Calculated properties

Q: What does HISS give for Pb2SeS [No. 123] (m/n superlattice, m = 1, n = 1)?
A: The calculated band gap is 0.80 eV.
In the lab, PbS0.5Se0.5 (alloy, Fm-3m) shows a band gap of 0.33 eV (300 K).

Q: What does DFT-HSE06 give for Sr3CaCu2Sb2 [P-4m2]?
A: The calculated band gap is 0.42 eV.

Q: What does r²SCAN+SOC give for Ta5V5Cu2 [Pmma] (2 + 2 superlattice) (remark: doubtful: it includes the strain energy of another functional's geometry)?
A: The formation energy is 0.11 eV per atom.

Q: What does PET-OMat-S (machine-learned potential) give for AgAlSe2 [Pmn21]?
A: The formation energy is -0.53 eV per atom.

Task: estimate the SCAN+rVV10 result for Sc4SnGeS2 [P2/c] (2 + 2 superlattice).
Answer: density of states within about 0.4 eV of the Fermi level 0.525 states/eV per atom

Task: estimate the PET-MAD-S 1.6 (machine-learned potential) result for TiZnGa [No. 194].
Answer: volume 15.2 Å³ per atom

Q: What does HISS give for CsAlBiH [No. 156]?
A: The calculated band gap is 1.50 eV.

Q: What does DFT-r2SCAN give for Nb6CoRh [No. 115] (m/n superlattice, m = 2, n = 2)?
A: The volume is 16.6 Å³ per atom.

Task: estimate the DFT-PBEsol result for Mn2B [I4/mcm].
Answer: volume 8.5 Å³ per atom
When Mn2B (I4/mcm) is measured, the volume is 9.29 Å³/atom (diffraction).

Q: What does PET-OMat-S (machine-learned potential) give for Co2AlGaGe2 [No. 14] (m/n superlattice, m = 2, n = 2)?
A: The shear modulus (Hill average) is 58.50 GPa, the Young's modulus (Hill average) is 150.0 GPa, the Poisson's ratio (Hill average) is 0.282, the longitudinal speed of sound in a polycrystal is 5.349 km/s, the transverse speed of sound in a polycrystal is 2.947 km/s and the elastic Debye temperature is 398.4 K.

Q: What does r²SCAN+rVV10 give for Na4SiGeO6 [No. 8] (m/n superlattice, m = 1, n = 1)?
A: The volume is 13.0 Å³ per atom.

Task: estimate the MACE-MPA-0 (machine-learned potential) result for Ti2TaNb [No. 25] (m/n superlattice, m = 1, n = 1).
Answer: highest zone-centre vibration of the computed cell 211.0 cm⁻¹

Task: estimate the vdW-DF-C09 result for LaPdGa2Si [No. 44] (remark: doubtful: it includes the strain energy of another functional's geometry).
Answer: formation energy -0.75 eV per atom

Q: What does HSE03 give for K2Au4AsP [No. 5] (m/n superlattice, m = 3, n = 3)?
A: The calculated band gap is 1.14 eV.

Q: What does PBEsol+DMFT give for Rh2Cu3Ni3 [No. 47] (m/n superlattice, m = 1, n = 1)?
A: The calculated band gap is 0.00 eV.

Q: What does PBEsol+DMFT give for FeCoC [No. 10] (m/n superlattice, m = 1, n = 1)?
A: The largest lasting moment of a d shell in the paramagnet is 0.778 μB, the largest instantaneous moment of a d shell is 1.890 μB and the mass enhancement of the quasiparticles is 1.906.